First-principles data

* (100)-oriented t-hafnium dioxide surface, 7.1-Å-thick slab: HSE06@PBE theoretical electronic band gap 5.59 eV; vs experiment: bulk HfO2 (P21/c): band gap = 5.9 eV
* Ga4AsPSb2 (Pm): MACE-MPA-0+D3(BJ) (machine-learned potential) longitudinal wave velocity of the polycrystalline aggregate 4.629 km s⁻¹, shear sound speed (polycrystalline) 2.551 km s⁻¹, elastic Debye temperature θ_D 289.8 K
* (10-10)-oriented CaMgS2 surface (R-3m), 4.5-Å-thick slab: PBE average nearest-neighbor distance 2.571 angstrom, slab thickness d between the centres of the outermost atoms 3.019 angstrom, smallest interatomic separation 2.478 angstrom
* (11-20)-oriented Co2PtNi2 surface (R3m), 7.7-Å-thick slab: PBE (remark: doubtful: it includes the strain energy of another functional's geometry) surface energy per unit area 2.37 J m⁻²
* (10-10)-oriented ZnSiCl6 surface (R-3), 5.3-Å-thick slab: PBE (remark: doubtful: the cells may differ in a second way, such as a distortion that only some of them made, so their differences needn't come from the stated change) average nearest-neighbor distance 2.117 angstrom, slab thickness d between the centres of the outermost atoms 9.707 angstrom, smallest interatomic separation 2.032 angstrom
* (111)-oriented antifluorite dilithium selenide surface, 13.7-Å-thick slab: PBE0@PBE theoretical minimum vertical band gap 4.734 eV
* In3Ga3Sb5As (Cm): LDA E_form -0.14 eV per atom
* CaZn2P2 (P-3m1): PBEsol cell volume per atom 18.5 Å^3/atom; vs experiment: volume = 19.31 Å³/atom (diffraction)
* Sb2SSeTe (Pm), 2D form, 3-layer slab: PBE+D3(BJ) average nearest-neighbor distance 2.761 angstrom, geometric thickness (center to center of the outermost atoms) 26.42 angstrom, avg. interlayer spacing 9.573 angstrom
* Nb3VO8 (Immm): PBEsol (remark: doubtful) E_form -2.64 eV per atom
* ordered TaAs0.5P0.5 (Imm2): PBE DOS within ~0.2 eV of E_F 0.141 states/eV per atom, Hill-averaged shear modulus G_H 106.1 GPa, polycrystalline Young's modulus (Hill) 268.2 GPa
* NaAlSi (P4/nmm), Ge_{Si}, site fraction 1/8: PBEsol DOS within ~0.4 eV of E_F 0.154 states/eV per atom
* LaB2O4Br (P-1): PBEsol directionally averaged hole effective mass (harmonic mean) 1.530 m₀
* Zr3CN2 (P-3m1), (10-10) surface, 5.6 Å film: RPBE work function φ 3.39 eV
* Cs2CuF6 (Fm-3m): TPSS largest atomic spin magnetic moment 0.495 μ_B
* BaSrTi2O6 (BST 50/50) (Cm): HSE03 theoretical widest gap in the density of states around E_F 3.365 eV, theoretical energy gap between occupied and unoccupied states 3.365 eV; vs experiment: Ba0.5Sr0.5TiO3 (alloy, Pm-3m): optical gap = 3.2 eV (film, spin-coated at 8000 rpm on Si(100), annealed 850 C, reflectance Tauc plot)
* (11-20)-oriented CuNbO3 surface (R-3c), 10.3-Å-thick slab: PBEsol surface energy per unit area 0.72 J m⁻²
* (010)-oriented TiW surface (Cmmm), 4.5-Å-thick slab: r2SCAN DOS within ~0.2 eV of E_F 1.817 states/eV per atom
* Sr3Ti2SnO9 (P4/mmm), N substituting for O (site 1 of 4), 1 in 18: PBE substitution energy E_sub 5.13 eV
* As2Se3 (arsenic(III) selenide), V_{Se}^× (site 1 of 2) in a sheet, As-rich environment, 30 atoms per supercell: PBEsol formation enthalpy 0.70 eV
* InGaS3 (R32): r2SCAN theoretical electronic band gap 0.63 eV; vs experiment: InGaS3 (P61): band gap = 2.73 eV (imaging spectroscopic ellipsometry)
* SnPbSSe, neutral S-on-Se antisite in a sheet, 36-atom cell: HSE06@PBE theoretical widest gap in the density of states around E_F 1.700 eV, theoretical energy gap between occupied and unoccupied states 1.700 eV
* PtBiSb (R3), Pb_{Sb} (site 2 of 2), site fraction 1/8: PBEsol DOS within ~0.4 eV of E_F 0.339 states/eV per atom
* (001)-oriented MgZn2O3 surface (Immm), 13.5-Å-thick slab: PBE surface energy per unit area 1.81 J m⁻²
* Ga6AsSb5 (Cm), Al_{Ga} (site 6 of 6), site fraction 1/18: revPBE (remark: doubtful: it includes the strain energy of another functional's geometry) substitution energy E_sub -0.01 eV
* In2GaAlSb3As (Pmm2): PBEsol cell volume per atom 30.1 Å^3/atom
* FeAl (iron monoaluminide), thin (110)-oriented layer, about 8 Å thick, with rhodium in place of the outermost aluminum: PBEsol work function φ 4.70 eV
* Sn (elemental tin) (Cmce), (001) face, 9.7-Å-thick slab: PBEsol (remark: doubtful: it includes the strain energy of another functional's geometry) surface energy per unit area 0.45 J m⁻²; vs experiment: Sn (I41/amd): mean surface energy = 0.69 J/m²
* (10-10)-oriented ordered CdS0.5Se0.5 surface (P6_3mc), 7.3-Å-thick slab: r2SCAN average nearest-neighbor distance 2.506 angstrom, slab thickness d between the centres of the outermost atoms 6.555 angstrom, smallest interatomic separation 2.398 angstrom
* (010)-oriented CSi2N4 surface (P2_1/m), 6.9-Å-thick slab: PBEsol valence band maximum below the vacuum level 5.23 eV
* Sr3AsCl3 (Pm-3m), neutral H interstitial, 28-atom cell: PBE+D3 theoretical widest gap in the density of states around E_F 0.581 eV, theoretical energy gap between occupied and unoccupied states 0.363 eV
* L11 PtCu (R-3m), (11-20) surface, 5.5 Å film: PET-OMAD-S (machine-learned potential) surface energy per unit area 2.17 J m⁻²